Calculations on Fe₆Pd₅Ni (space group Immm, #71) with PBEsol yield a longitudinal sound speed in the polycrystalline material of 5.643 km/s, a polycrystalline shear wave velocity of 2.995 km/s and a Debye temperature ΘD from the average sound velocity of 425.9 K.
Calculations on Pd3Al7 (space group Im-3m) with SevenNet-l3i5 (machine-learned potential) yield a longitudinal sound speed in the polycrystalline material of 5.563 km/s, a polycrystalline shear wave velocity of 2.215 km/s and a Debye temperature ΘD from the average sound velocity of 290.2 K.
Calculations on vacancy-ordered double perovskite cesium hexachlorostannate with PET-OMat-S (machine-learned potential) yield a longitudinal sound speed in the polycrystalline material of 2.095 km/s, a polycrystalline shear wave velocity of 1.168 km/s and a Debye temperature ΘD from the average sound velocity of 118.9 K.
Calculations on Cd₃PbSe₄ (space group Pm3̄m, #221) (fixed Cd₃PbS₄ cell) with PET-MAD-S 1.6 (machine-learned potential) yield a longitudinal sound speed in the polycrystalline material of 4.177 km/s, a polycrystalline shear wave velocity of 2.018 km/s and a Debye temperature ΘD from the average sound velocity of 241.6 K.
Calculations on CrCo3 (space group Pmmn) (on the lattice of CrRu3) with PBEsol (remark: doubtful) yield a longitudinal sound speed in the polycrystalline material of 4.154 km/s, a polycrystalline shear wave velocity of 3.043 km/s and a Debye temperature ΘD from the average sound velocity of 417.0 K.
With PBEsol, we obtain for Ir₇In (space group Fm3̄m, #225) a longitudinal sound speed in the polycrystalline material of 5.259 km/s, a polycrystalline shear wave velocity of 2.946 km/s and a Debye temperature ΘD from the average sound velocity of 399.7 K.
Calculations on NiRu₇ (space group Fm3̄m, #225) with GFN1-xTB (tight binding) yield a longitudinal sound speed in the polycrystalline material of 5.534 km/s, a polycrystalline shear wave velocity of 3.241 km/s and a Debye temperature ΘD from the average sound velocity of 445.3 K.
With PET-OMat-S (machine-learned potential), we obtain for L21 ZrCo₂Al (fixed ZrCo₂Ga cell) a longitudinal sound speed in the polycrystalline material of 6.038 km/s, a polycrystalline shear wave velocity of 3.285 km/s and a Debye temperature ΘD from the average sound velocity of 453.6 K.
With r2SCAN, we obtain for In₂Al₂P₃Sb (space group Cm, #8) a longitudinal sound speed in the polycrystalline material of 5.349 km/s, a polycrystalline shear wave velocity of 2.994 km/s and a Debye temperature ΘD from the average sound velocity of 339.8 K.
Calculations on Ti₆PdPt (space group Pm3̄, #200) with MACE-MPA-0 (machine-learned potential) yield a longitudinal sound speed in the polycrystalline material of 5.681 km/s, a polycrystalline shear wave velocity of 2.779 km/s and a Debye temperature ΘD from the average sound velocity of 368.7 K.
Calculations on LiVIrAl (space group F4̄3m, #216) with optB86b-vdW yield a longitudinal sound speed in the polycrystalline material of 5.835 km/s, a polycrystalline shear wave velocity of 3.290 km/s and a Debye temperature ΘD from the average sound velocity of 460.7 K.
Calculations on NbZrAl₄ (space group F4̄3m, #216) with PET-OMAD-S (machine-learned potential) yield a longitudinal sound speed in the polycrystalline material of 6.823 km/s, a polycrystalline shear wave velocity of 4.138 km/s and a Debye temperature ΘD from the average sound velocity of 536.3 K.
With PET-OMat-S (machine-learned potential), we obtain for CoAg₇ (space group Fm3̄m, #225) (fixed CoPd₇ cell) a longitudinal sound speed in the polycrystalline material of 4.679 km/s, a polycrystalline shear wave velocity of 2.040 km/s and a Debye temperature ΘD from the average sound velocity of 278.8 K.
Calculations on UIrSb (space group F-43m) with MACE-MPA-0 (machine-learned potential) yield a longitudinal sound speed in the polycrystalline material of 4.062 km/s, a polycrystalline shear wave velocity of 2.055 km/s and a Debye temperature ΘD from the average sound velocity of 239.8 K.
Calculations on RuIr₃ (space group Pm3̄m, #221) with PET-OMat-S (machine-learned potential) yield a longitudinal sound speed in the polycrystalline material of 5.596 km/s, a polycrystalline shear wave velocity of 3.328 km/s and a Debye temperature ΘD from the average sound velocity of 452.0 K.
With MACE-MPA-0 (machine-learned potential), we obtain for LiLaNiSi (space group F4̄3m, #216) (remark: doubtful: the cell is unstable against strain in DFT) a longitudinal sound speed in the polycrystalline material of 4.581 km/s, a polycrystalline shear wave velocity of 1.985 km/s and a Debye temperature ΘD from the average sound velocity of 258.6 K.
Calculations on Nb₆MnIn (space group Pm3̄, #200) with PET-OMat-S (machine-learned potential) yield a longitudinal sound speed in the polycrystalline material of 5.346 km/s, a polycrystalline shear wave velocity of 2.368 km/s and a Debye temperature ΘD from the average sound velocity of 305.1 K.
Calculations on Ca₂Ru₃O₈ (space group C2/m, #12) with PBEsol yield a longitudinal sound speed in the polycrystalline material of 6.307 km/s, a polycrystalline shear wave velocity of 3.064 km/s and a Debye temperature ΘD from the average sound velocity of 446.2 K.
Calculations on Re3Ir (space group Pm-3m) (on the lattice of Mn3Ir) with r2SCAN yield a longitudinal sound speed in the polycrystalline material of 5.369 km/s, a polycrystalline shear wave velocity of 3.066 km/s and a Debye temperature ΘD from the average sound velocity of 410.6 K.
Calculations on FeSi-type cobalt monosilicide with r2SCAN yield a longitudinal sound speed in the polycrystalline material of 7.842 km/s, a polycrystalline shear wave velocity of 4.392 km/s and a Debye temperature ΘD from the average sound velocity of 664.1 K. Experimentally, it has a Debye temperature of 625 K (single crystal, from elastic constants, from measured low-temperature elastic constants).
Calculations on LiCu₃ (space group Pm3̄m, #221) with r2SCAN yield a longitudinal sound speed in the polycrystalline material of 4.806 km/s, a polycrystalline shear wave velocity of 2.435 km/s and a Debye temperature ΘD from the average sound velocity of 359.8 K.
Calculations on Cu₇Cd (space group Fm3̄m, #225) with GFN1-xTB (tight binding) yield a longitudinal sound speed in the polycrystalline material of 3.308 km/s, a polycrystalline shear wave velocity of 1.336 km/s and a Debye temperature ΘD from the average sound velocity of 184.7 K.
With PBEsol, we obtain for distrontium iridium tetroxide (Sr₂IrO₄) (space group P2/m, #10) a longitudinal sound speed in the polycrystalline material of 4.845 km/s, a polycrystalline shear wave velocity of 2.661 km/s and a Debye temperature ΘD from the average sound velocity of 347.0 K.
With r2SCAN, we obtain for MnRuZn₄ (space group Immm, #71) (remark: not the ground state) a longitudinal sound speed in the polycrystalline material of 5.247 km/s, a polycrystalline shear wave velocity of 2.937 km/s and a Debye temperature ΘD from the average sound velocity of 406.5 K.
With PET-OMat-S (machine-learned potential), we obtain for Ca₆AlSnO₂ (space group Fm3̄m, #225) a longitudinal sound speed in the polycrystalline material of 5.762 km/s, a polycrystalline shear wave velocity of 3.515 km/s and a Debye temperature ΘD from the average sound velocity of 407.8 K.
With SevenNet-0 (machine-learned potential), we obtain for CrFe₄Rh (space group F4̄3m, #216) a longitudinal sound speed in the polycrystalline material of 5.133 km/s, a polycrystalline shear wave velocity of 2.660 km/s and a Debye temperature ΘD from the average sound velocity of 393.4 K.
Calculations on NbIrCu₄ (space group F4̄3m, #216) with HSE06 yield a longitudinal sound speed in the polycrystalline material of 5.253 km/s, a polycrystalline shear wave velocity of 2.694 km/s and a Debye temperature ΘD from the average sound velocity of 384.8 K.
With PET-OMat-S (machine-learned potential), we obtain for NbV₄Ir (space group F4̄3m, #216) a longitudinal sound speed in the polycrystalline material of 5.571 km/s, a polycrystalline shear wave velocity of 2.712 km/s and a Debye temperature ΘD from the average sound velocity of 373.3 K.
With PET-OMat-S (machine-learned potential), we obtain for Ti₃Si (space group Pm3̄n, #223) (fixed V₃Si cell) a longitudinal sound speed in the polycrystalline material of 8.364 km/s, a polycrystalline shear wave velocity of 4.173 km/s and a Debye temperature ΘD from the average sound velocity of 592.9 K.
With r2SCAN, we obtain for TaPt₂Ni (space group I4/mmm, #139) a longitudinal sound speed in the polycrystalline material of 4.921 km/s, a polycrystalline shear wave velocity of 2.592 km/s and a Debye temperature ΘD from the average sound velocity of 354.0 K.
Calculations on MgZrPdAg (space group F4̄3m, #216) (fixed MgZrPdZn cell) with PET-OMat-S (machine-learned potential) yield a longitudinal sound speed in the polycrystalline material of 4.595 km/s, a polycrystalline shear wave velocity of 1.928 km/s and a Debye temperature ΘD from the average sound velocity of 249.5 K.
Calculations on WZn₇ (space group Fm3̄m, #225) with PET-OMAD-S (machine-learned potential) yield a longitudinal sound speed in the polycrystalline material of 4.310 km/s, a polycrystalline shear wave velocity of 2.184 km/s and a Debye temperature ΘD from the average sound velocity of 302.0 K.